Compound	Space group	Case	Method	Remark	Highest-frequency Γ mode without LO–TO splitting [cm-1]	expt.
BeCdGe2Bi4	I-4	-	SevenNet-0 (machine-learned potential)	without LO-TO splitting	284	-
La3P2Se	Immm	-	PBEsol	without LO-TO splitting	255	-
Sc3Tl2InTe6	C2/m	-	r²SCAN	without LO-TO splitting	233	-
MgAu2SiSe2Te2	C2	-	PBEsol	without LO-TO splitting	390	-
rutile GeO2	P42/mnm	-2.25% biaxial strain in the (110) plane, other dimensions held	r²SCAN	without LO-TO splitting	918	unstrained GeO2 (rutile-type, P42/mnm): highest zone-centre phonon = 873 cm⁻¹ (300 K, micro-Raman spectroscopy)
B2NAs	R3m	-	r²SCAN	without LO-TO splitting	1093	-
RbAgO2	C2/c	-	r²SCAN	without LO-TO splitting	595	-
HfSSe	P-3m1	-	rVV10	without LO-TO splitting	304	-
AlRu3Sc2	Cmmm	-	PBEsol	without LO-TO splitting	309	-
NbTiHfN3	I4mm	pressure: 3 GPa	SevenNet-0 (machine-learned potential)	without LO-TO splitting	637	-
InZn2LaGe	Imm2	-	PET-MAD-S 1.6 (machine-learned potential)	without LO-TO splitting	225	-
Cu4CaP2	R-3m	-	HSE06	without LO-TO splitting	286	-